rhombohedral Ni3Co3O8 (nickel cobalt oxide) (space group R-3m) by derived from a Pourbaix diagram (r²SCAN+U, with tabulated energies of ions and oxides) => maximum Pourbaix decomposition energy per Ni atom at pH 14 from 0.6 to 1.5 V 0.54 eV